Within HSE, Ag2InGaO4 (P-3m1) (remark: without LO-TO splitting) is found to have a highest optical phonon frequency at Γ of 675 cm⁻¹.

LiCaRuGa3 (R3m) (biaxially strained by +0.75% in the (0001) plane) was studied in PET-OMAD-S (machine-learned potential) (remark: without LO-TO splitting), where its highest optical phonon frequency at Γ equals 351 cm⁻¹.

NbRh2 (P63/mmc) was studied in GGA-PBEsol (remark: without LO-TO splitting), where its highest optical phonon frequency at Γ equals 231 cm⁻¹.

CdGeP2 chalcopyrite (biaxially strained by -1% in the (110) plane) was studied in r²SCAN (remark: without LO-TO splitting), where its highest optical phonon frequency at Γ equals 390 cm⁻¹.

In the lab, ZnS (F-43m) shows a highest zone-centre phonon of 277 cm⁻¹ (Raman scattering at room temperature). ZnS (Pmmn) was studied in GGA-PBEsol (remark: without LO-TO splitting), where its highest optical phonon frequency at Γ equals 374 cm⁻¹.

ScPt2Ga (I-4m2) was studied in MACE-MPA-0 (machine-learned potential) (remark: without LO-TO splitting), where its highest optical phonon frequency at Γ equals 237 cm⁻¹.

Within PET-OMat-S (machine-learned potential), Cd3Zn3S2Se4 (P3m1) (+1.6% uniaxial strain along [1-100]) (remark: without LO-TO splitting) is found to have a highest optical phonon frequency at Γ of 299 cm⁻¹.

Y3InO (Pm-3m) was studied in r²SCAN (remark: without LO-TO splitting), where its highest optical phonon frequency at Γ equals 385 cm⁻¹.

CoAlGe (P4/nmm) ((110) in-plane biaxial strain of +2%, no out-of-plane cell relaxation) was studied in HSE (remark: without LO-TO splitting), where its highest optical phonon frequency at Γ equals 337 cm⁻¹.

Within SevenNet-0 (machine-learned potential), Ag8SeF6 (R-3) (remark: without LO-TO splitting) is found to have a highest optical phonon frequency at Γ of 285 cm⁻¹.

Within GGA-PBEsol, ordered GeS0.5Te0.5 (Cm) (biaxially strained by +1% in the (001) plane) (remark: without LO-TO splitting) is found to have a highest optical phonon frequency at Γ of 212 cm⁻¹.

Within LDA, MnIrRhSn (Pmmm) (remark: not the ground state; without LO-TO splitting) is found to have a highest optical phonon frequency at Γ of 240 cm⁻¹.

Within PBE0, ordered In0.25Ga0.75P (Pm) (at p = 3 GPa) (remark: without LO-TO splitting) is found to have a highest optical phonon frequency at Γ of 406 cm⁻¹.

BaAg2MoS4 (I222) was studied in GGA-PBEsol (remark: not the ground state; without LO-TO splitting), where its highest optical phonon frequency at Γ equals 386 cm⁻¹.

Measurements on Cs2NaYCl6 (Fm-3m) find a highest zone-centre phonon of 285 cm⁻¹ (Raman spectroscopy). elpasolite Cs2NaYCl6 was studied in GGA-PBEsol (remark: without LO-TO splitting), where its highest optical phonon frequency at Γ equals 284 cm⁻¹.

Within EAM (force field), TaPd (P4/nmm) (biaxially strained by -3% in the (001) plane) (remark: doubtful: it relaxed to a cell whose proportions differ from the given one's by over 8%; without LO-TO splitting) is found to have a highest optical phonon frequency at Γ of 175 cm⁻¹.

Within r²SCAN, Ga2Te3 (I41md) (biaxially strained by +1.5% in the (001) plane) (remark: without LO-TO splitting) is found to have a highest optical phonon frequency at Γ of 249 cm⁻¹.

Within HSE, Pd2AuCu3 (P4/mmm) (remark: without LO-TO splitting) is found to have a highest optical phonon frequency at Γ of 208 cm⁻¹.

Within r²SCAN, InGa3As3N (Pm) (under uniaxial strain of +1.2% in the [001] direction) (remark: without LO-TO splitting) is found to have a highest optical phonon frequency at Γ of 558 cm⁻¹.

VGaF6 (R-3) was studied in HSE12s (remark: without LO-TO splitting), where its highest optical phonon frequency at Γ equals 690 cm⁻¹.

Within rVV10, Bi2S2Te (C2/m) (+1.5% uniaxial deformation along [100], cell otherwise fixed) (remark: doubtful: it relaxed to a cell whose proportions differ from the given one's by over 8%; without LO-TO splitting) is found to have a highest optical phonon frequency at Γ of 221 cm⁻¹.

Au2HgTe2 (Pmmn) was studied in PET-OMat-S (machine-learned potential) (remark: without LO-TO splitting), where its highest optical phonon frequency at Γ equals 137 cm⁻¹.

Within r²SCAN, Cu2AgAu (P2/m) (on the lattice of Pd2AgAu) (remark: without LO-TO splitting) is found to have a highest optical phonon frequency at Γ of 174 cm⁻¹.

Rb3Br2Cl (Cmcm) was studied in SevenNet-l3i5 (machine-learned potential) (remark: without LO-TO splitting), where its highest optical phonon frequency at Γ equals 105 cm⁻¹.